Calculated properties

DFT-PBEsol predicts that Ta2Pb (space group I4/mmm) (remark: without LO-TO splitting) has a highest Γ-point phonon frequency of 162 cm-1.

r2SCAN+D3(BJ)-ATM predicts that TiGeO4 (space group Cmmm) has an average high-frequency dielectric constant of 5.367 and a long-wavelength refractive index n_∞ averaged over polarisation directions of 2.317.

MACE-MPA-0 (machine-learned potential) gives TaMnIrAl (space group F-43m) a lowest Γ-point phonon frequency excluding acoustic modes (imaginary reported as negative) of 152.0 cm-1.

DFT-HSE06 predicts that YCo2Ge2 (space group I4/mmm) (+3% equibiaxial strain in (001), other strain components zero) has a density of electronic states g(E) within roughly 0.2 eV on either side of the Fermi level of 0.251 states/eV per atom, an energy relative to the unstrained structure of 27.73 meV atom⁻¹ and a half-trace of the in-plane stress tensor (compression negative) of 9.024 GPa.

DFT-r2SCAN gives Ge3Si5 (space group R3m) a lattice parameter a of 3.905 Å, a lattice parameter c of 38.26 Å, a crystal density of 3.533 g/cm³ and an average nearest-neighbour interatomic distance of 2.380 Å.

MACE-MPA-0 (machine-learned potential) predicts that AcLaTl2Se3S (space group Pm) has a volume per atom of 33.5 Å3/atom.

DFT-PBEsol predicts that Pb2SnSe3 (space group Imm2) has a lowest Γ-point phonon frequency excluding acoustic modes (imaginary reported as negative) of 24.74 cm-1.

r2SCAN+D4 gives CaHP (space group Pnma) a calculated min. direct gap of 0.986 eV.

DFT-r2SCAN gives half-Heusler ZrRhBi (-2% biaxial strain parallel to (001)) (remark: without LO-TO splitting) a highest Γ-point phonon frequency of 203 cm-1.

DFT-r2SCAN predicts that CdHg2ZnS4 (space group I-42m) has a volume per atom of 24.1 Å3/atom.

optB88-vdW predicts that AlBiS2 (space group C2/c) has a Debye temperature from elastic constants of 251.6 K.

WC gives HfPtPd2 (space group P4/mmm) a density of electronic states g(E) within roughly 0.2 eV on either side of the Fermi level of 0.203 states/eV per atom and a Fermi-surface average of v_F of 3.221 10⁵ m/s.

DFT-r2SCAN gives NbW2Mo9 (space group Immm) (-1.5% biaxial strain in the (010) plane) a longest center-to-vertex distance in the W coordination polyhedron of 2.762 Å and a lattice strain perpendicular to the (010) planes of 1.339 %.

SevenNet-0 (machine-learned potential) gives Ba2ScRuO6 (space group Fm-3m) (remark: not the ground state) a formation energy from the elements of -2.49 eV atom⁻¹.

MACE-MPA-0 (machine-learned potential) predicts that W3In (space group Pm-3n) has a formation energy from the elements of 0.41 eV atom⁻¹.

DFT-HSE06 predicts that MgCu2SiTe4 (space group I-42m) has a lattice parameter a of 6.155 Å, a lattice parameter c of 11.84 Å, a crystal density of 5.109 g/cm³ and an average nearest-neighbour interatomic distance of 2.585 Å.

In the lab, unstrained VB2 (P6/mmm) shows a band gap of 0 eV (a metal, no gap). DFT-HSE06 gives AlB2-type VB2 (space group P6/mmm) (+1.5% uniaxial strain along [0001]) a calculated energy gap of 0.00 eV.

HISS predicts that VTa2Nb2 (space group P-1) (remark: doubtful: this method may have relaxed the cell to another structure than the given one) has a density of electronic states g(E) within roughly 0.4 eV on either side of the Fermi level of 0.862 states/eV per atom.

When unstrained LaTaO4 (monoclinic P21/c) is measured, the electronic permittivity is 4.63 (ceramic, 300 K, infrared reflectivity fit). r2SCAN+D3(BJ)-ATM predicts that orthorhombic LaTaO4 (-1.2% biaxial strain parallel to (010)) has an average high-frequency dielectric constant of 4.688 and a long-wavelength refractive index n_∞ averaged over polarisation directions of 2.165.

GFN1-xTB (tight binding) gives Ga2Al3P4As (space group Imm2) a lowest Γ-point phonon frequency excluding acoustic modes (imaginary reported as negative) of 65.82 cm-1.

DFT (LDA) gives LuZrPd2Sb2 (space group P-3m1) a density of electronic states g(E) within roughly 0.2 eV on either side of the Fermi level of 0.538 states/eV per atom.

HSEsol predicts that beta-CoAl (sheared by +3% between the [001] and [110] axes) (remark: without LO-TO splitting) has a highest Γ-point phonon frequency of 374 cm-1.

DFT (LDA) predicts that Sc2MoAl2Ga (space group C2/m) (+1.8% shear strain between [010] and [100]) has a density of electronic states g(E) within roughly 0.2 eV on either side of the Fermi level of 0.757 states/eV per atom, an energy relative to the unstrained structure of 1.495 meV atom⁻¹ and a shear stress τ of 1.589 GPa.

DFT-r2SCAN gives Ni2PdSn (space group P4/mmm) a crystal density of 10.34 g/cm³, an average nearest-neighbour interatomic distance of 2.674 Å, a lattice parameter a of 3.849 Å, a lattice parameter c of 3.713 Å and a ⟨d⟩ from the Pd site to its 13 NNs of 2.769 Å.